Calculations on InGa4P4Sb (space group Cm) with SevenNet-l3i5 (machine-learned potential) yield a cell volume per atom of 23.5 Å^3/atom. Calculations on CoNiGa2 (space group P4/mmm) (P4/mmm order with 11% unlike pairs) with r2SCAN meta-GGA yield a cell volume per atom of 11.8 Å^3/atom. With DFT (PBEsol), we obtain for As₄SSc₄Zn (space group R3m) (-1.5% axial strain in the [112̄0] direction) a cell volume per atom of 25.9 Å^3/atom. Calculations on MoNiRu₂ (space group P4/mmm) with r2SCAN meta-GGA yield a cell volume per atom of 13.3 Å^3/atom. Calculations on nickel(II) selenate (space group Cmcm) with CHGNet 0.3.0 (machine-learned potential) (remark: not the ground state) yield a cell volume per atom of 12.2 Å^3/atom. As measured, NiSeO4 (Cmcm) has a volume of 11.58 Å³/atom (diffraction). Calculations on NbS₆Sn₂ (space group P3̄1m) with r²SCAN+rVV10 yield a cell volume per atom of 22.6 Å^3/atom. With r2SCAN meta-GGA, we obtain for F₆GeK₂Mn (space group R3̄) ((0001) biaxial strain, ε = +2%) a cell volume per atom of 15.7 Å^3/atom. With HSE06 hybrid DFT, we obtain for CoFe₅Rh₂ (space group I4/mmm) ((001) biaxial strain, ε = -0.75%) a cell volume per atom of 12.7 Å^3/atom. With HSE06 hybrid DFT, we obtain for Ta₄Ti₃ (space group P6/mmm) a cell volume per atom of 17.8 Å^3/atom. With DFT (PBEsol), we obtain for MoPt3 (space group Pm-3m) (-0.75% biaxial strain in the (001) plane) a cell volume per atom of 15.0 Å^3/atom. Calculations on AlCu₃ (space group P6₃/mmc) ((101̄0) biaxial strain, ε = -2.25%) with DFT (PBEsol) yield a cell volume per atom of 11.7 Å^3/atom. Calculations on AuGaSrZn₂ (space group I4mm) with PBEsol+D3(BJ) yield a cell volume per atom of 19.5 Å^3/atom. With MACE-MPA-0 (machine-learned potential), we obtain for Ga₅RhU (space group P4/mmm) a cell volume per atom of 18.4 Å^3/atom. With MS-PBEl, we obtain for EuGe2-type barium silicide (-2% axial strain in the [11̄00] direction) a cell volume per atom of 25.5 Å^3/atom. When unstrained BaSi2 (P-3m1) is measured, the volume is 25.20 Å³/atom (diffraction). Calculations on CoNi₄Pt (space group C2/m) with EAM (force field) yield a cell volume per atom of 11.3 Å^3/atom. With DFT (PBEsol), we obtain for Co₄Rh (space group I4/m) a cell volume per atom of 11.2 Å^3/atom. With DFT (PBEsol), we obtain for CoGe₂Ir (space group P2₁) a cell volume per atom of 13.4 Å^3/atom. With DFT (PBEsol), we obtain for Co₂Fe₉Pd (space group P4/mmm) a cell volume per atom of 11.5 Å^3/atom. Calculations on sodium hydroselenide (space group C2/m) with optB88-vdW yield a cell volume per atom of 23.8 Å^3/atom. With vdW-DF-cx, we obtain for Nb₂Si₄VZr (space group Pmmm) (at a pressure of 12 GPa) a cell volume per atom of 14.5 Å^3/atom. Calculations on Ag₅Si (space group Amm2) with DFT (PBEsol) yield a cell volume per atom of 16.3 Å^3/atom. Calculations on Al₆Eu₂Ge₆La (space group P3̄1m) with DFT (PBEsol) yield a cell volume per atom of 21.6 Å^3/atom. Calculations on C3H9Br2IS (space group C2/c) (at 4 GPa) with DFT (PBEsol) yield a cell volume per atom of 11.6 Å^3/atom. In the lab, C3H9Br2IS (C2/c) at ambient pressure shows a volume of 15.46 Å³/atom (293 K, diffraction). Calculations on Ag₃Zn₈ (space group C2/m) with DFT (PBEsol) yield a cell volume per atom of 14.6 Å^3/atom. With HSE06 hybrid DFT, we obtain for K3Na2AuO2Te (space group P-4m2) a cell volume per atom of 27.0 Å^3/atom. Calculations on chalcopyrite cadmium germanium diarsenide ((100) biaxial strain, ε = -2.4%) with r2SCAN meta-GGA yield a cell volume per atom of 24.7 Å^3/atom. With PET-OMAD-S (machine-learned potential), we obtain for PdSi₄Ti₂Zr (space group Pm) a cell volume per atom of 15.2 Å^3/atom. Calculations on NbTaTl₂Zn₄ (space group P4/mmm) ((110) biaxial strain, ε = -1%) with PET-OMat-S (machine-learned potential) yield a cell volume per atom of 17.5 Å^3/atom. With MACE-MPA-0 (machine-learned potential), we obtain for CdPd₅Zn₂ (space group I4/mmm) a cell volume per atom of 15.7 Å^3/atom. With DFT (PBEsol), we obtain for GeS2 (space group I-42d) (-1.5% uniaxial strain along [001]) a cell volume per atom of 23.6 Å^3/atom. Experimentally, unstrained GeS2 (I-42d) has a volume of 22.88 Å³/atom (diffraction). Calculations on Li2ZnSiTe4 (space group I-4) with HSE06 hybrid DFT yield a cell volume per atom of 29.3 Å^3/atom. Calculations on GeS₇Sb₄ (space group P3̄m1) with rev-vdW-DF2 yield a cell volume per atom of 23.6 Å^3/atom.